First-principles data

Crystal, Space group, Functional, Remark, Result, experimental value
ReB4, P63/mmc, r²SCAN+D4, -, isotropic shear modulus 245 GPa; isotropic Young's modulus 589 GPa; isotropic Poisson's ratio 0.200; elastic constant C11 610 GPa; elastic constant C12 126 GPa; elastic constant C13 121 GPa, -
antiferroelectric KCN, -, r²SCANh, -, isotropic shear modulus 6.17 GPa; isotropic Young's modulus 16.6 GPa; isotropic Poisson's ratio 0.343, -
rock salt EuSe, -, revPBE+D3, -, isotropic shear modulus 35.3 GPa; isotropic Young's modulus 84.9 GPa; isotropic Poisson's ratio 0.205; elastic constant C11 140 GPa; elastic constant C12 1.9 GPa; elastic constant C13 1.9 GPa, "C11 = 116 GPa (cubic, 77 K), C12 = 12 GPa (cubic, 77 K)"
hcp Co, P63/mmc, GGA-PBEsol, -, isotropic shear modulus 122 GPa; isotropic Young's modulus 314 GPa; isotropic Poisson's ratio 0.288; elastic constant C11 418 GPa; elastic constant C12 194 GPa; elastic constant C13 132 GPa, "shear modulus = 75 GPa, Young's modulus = 207 GPa (hcp, average), Poisson's ratio = 0.31 (hexagonal), C11 = 307 GPa (hcp), C12 = 165.1 GPa (hexagonal, single crystal, 298 K), C13 = 102.7 GPa"
rock-salt TiN, Fm-3m, optB88-vdW, -, isotropic shear modulus 191 GPa; isotropic Young's modulus 468 GPa; isotropic Poisson's ratio 0.226; elastic constant C11 600 GPa; elastic constant C12 127 GPa; elastic constant C13 127 GPa, "shear modulus = 173 GPa (Brillouin scattering), Young's modulus = 350 GPa, Poisson's ratio = 0.19 (polycrystal, 298 K), C11 = 625 GPa (cubic), C12 = 165 GPa (cubic)"
chalcopyrite SnZnAs2, -, r²SCAN+D3, -, isotropic shear modulus 36.2 GPa; isotropic Young's modulus 91.5 GPa; isotropic Poisson's ratio 0.265; elastic constant C11 96.0 GPa; elastic constant C12 49.4 GPa; elastic constant C13 48.9 GPa, Young's modulus = 97.7 GPa
MAX-phase Ti2GeC, -, LAK, -, isotropic shear modulus 115 GPa; isotropic Young's modulus 280 GPa; isotropic Poisson's ratio 0.211; elastic constant C11 298 GPa; elastic constant C12 76.9 GPa; elastic constant C13 97.4 GPa, -
rutile CoF2, -, HSE06+D3, D3 may have made this false; near a switch in D3, isotropic shear modulus 32.8 GPa; isotropic Young's modulus 89.9 GPa; isotropic Poisson's ratio 0.369; elastic constant C11 124 GPa; elastic constant C12 111 GPa; elastic constant C13 90.5 GPa, "shear modulus = 39.2 GPa (single crystal, Voigt-Reuss-Hill average of measured single-crystal constants), Poisson's ratio = 0.347 (rutile, 298 K, Hill average from single-crystal elastic constants, ultrasonic pulse)"
RTP (RbTiO5P), -, HSE06 hybrid DFT, -, isotropic shear modulus 54.3 GPa; isotropic Young's modulus 135 GPa; isotropic Poisson's ratio 0.244; elastic constant C11 163 GPa; elastic constant C12 45.6 GPa; elastic constant C13 48.9 GPa, -
rock-salt AgBr, Fm-3m, revPBE+D3, -, isotropic shear modulus 10.3 GPa; isotropic Young's modulus 28.9 GPa; isotropic Poisson's ratio 0.398; elastic constant C11 78.4 GPa; elastic constant C12 31.2 GPa; elastic constant C13 31.2 GPa, "shear modulus = 8.7 GPa (treated as isotropic solid), Young's modulus = 25.3 GPa, Poisson's ratio = 0.401 (treated as isotropic solid), C11 = 56.1 GPa (300 K), C12 = 34.14 GPa (195 K)"
tetragonal Pb2CsBr5, I4/mcm, r2SCAN meta-GGA, -, isotropic shear modulus 8.99 GPa; isotropic Young's modulus 22.4 GPa; isotropic Poisson's ratio 0.248; elastic constant C11 32.0 GPa; elastic constant C12 19.2 GPa; elastic constant C13 7.8 GPa, -
Na3Li(SO4)2·6H2O, R3c, revPBE, -, isotropic shear modulus 11.8 GPa; isotropic Young's modulus 30.1 GPa; isotropic Poisson's ratio 0.275; elastic constant C11 39.2 GPa; elastic constant C12 16.3 GPa; elastic constant C13 12.1 GPa, -